Simulation summary

Q: What does GGA-PBE give for Hf4VC5 (R-3m)?
A: The formation enthalpy is -0.86 eV per atom.

Task: estimate the DFT-LDA result for the Mn-Al compound Mn3Al (I4/mmm, tetragonal).
Answer: DOS within ~0.2 eV of EF 1.113 states/eV per atom, ⟨vF⟩ 2.385 10⁵ m/s, electron spin polarization in an energy window around EF -36.24 % and maximum local spin moment 2.076 Bohr magnetons

Task: estimate the SevenNet-0 (machine-learned potential) result for Be12V (I4/mmm).
Answer: formation enthalpy -0.11 eV per atom

Task: estimate the GGA-PBE result for Cd3GaC (Pm-3m).
Answer: DOS within ~0.2 eV of EF 0.373 states/eV per atom, shear modulus (VRH average) 11.37 GPa, Young's modulus E in the Hill approximation 32.00 GPa, single-crystal elastic constant C11 70.69 GPa, single-crystal elastic constant C12 50.81 GPa and single-crystal elastic constant C44 12.44 GPa

Task: estimate the GGA-PBEsol result for ordered Hf0.75Ti0.25S2 (I-42m, tetragonal) (at 6 GPa).
Answer: dilatation ΔV/V -5.223 %

Q: What does DFT-LDA give for Al2SeS (P-6m2)?
A: The theoretical band gap Eg is 1.11 eV.

Q: What does PET-OMat-S+D3(BJ) (machine-learned potential) give for Ba4CaO5 (I4/mmm) (-0.8% biaxial strain in the (100) plane)?
A: The volume per atom is 20.1 Å³/atom.

Task: estimate the GGA-PBEsol result for TiO (titanium monoxide) (P63/mmc, hexagonal).
Answer: volume per atom 9.4 Å³/atom
In experiments on TiO (Fm-3m), the volume is 9.11 Å³/atom (diffraction).

Task: estimate the DFT-LDA result for ordered Hf0.25Zr0.75Si (Pmma, orthorhombic) (on the lattice of HfTi3Si4).
Answer: mean NN distance 2.626 Å and avg. NN distance at the Zr site (12 neighbors) 2.751 Å

Task: estimate the PET-OMAD-S+D3(BJ) (machine-learned potential) result for indium gallium antimonide (InGa2Sb3) (I-4m2, tetragonal) (+2.4% biaxial strain in the (100) plane, other dimensions held).
Answer: E_strain 11.96 meV per atom and mean in-plane normal stress in the tension-positive convention 2.566 GPa

Q: What does MACE-MPA-0 (machine-learned potential) give for ordered Ga1.5Al0.5O3 (R3, rhombohedral) (-1% biaxial strain in the (0001) plane)?
A: The volume per atom is 9.5 Å³/atom.

Q: What does HSE06@PBE give for ordered MoS0.25Se1.75 (P3m1, trigonal) (+2% biaxial strain in the (0001) plane)?
A: The theoretical band gap Eg is 0.72 eV.

Task: estimate the HSE03 result for a freestanding sheet of HfSe2 (hafnium diselenide) (on the lattice of HfS2).
Answer: theoretical band gap Eg 0.64 eV

Q: What does r²SCAN give for SnSi3C2Ge2 (Cm, monoclinic)?
A: The formation enthalpy is 0.27 eV per atom.

Q: What does GFN1-xTB (tight binding) give for tungsten vanadium sulfide (W3VS8) (Pmm2, orthorhombic) (-0.8% uniaxial strain along [100])?
A: The DOS within ~0.4 eV of EF is 0.377 states/eV per atom, the E_strain is 0.518 meV per atom and the σ (uniaxial, tension positive) is -1.388 GPa.

Q: What does DFT-LDA give for the Mo-Ag compound Mo3Ag (P2/m, monoclinic) (-1.5% uniaxial strain along [100])?
A: The volume per atom is 15.2 Å³/atom.